## WO2Cl2 [Pmc21], -2% uniaxial strain along [100]
rev-vdW-DF2 results
calculated Eg: 1.88 eV
expt.: unstrained WO2Cl2 (Cc): band gap = 2.8 eV (UV-vis diffuse reflectance)

## Cs₂ScAgCl₆ (cesium scandium silver chloride) [P4/mmm]
PBEsol results
reciprocal of the direction-averaged inverse hole effective mass: 0.838 m_e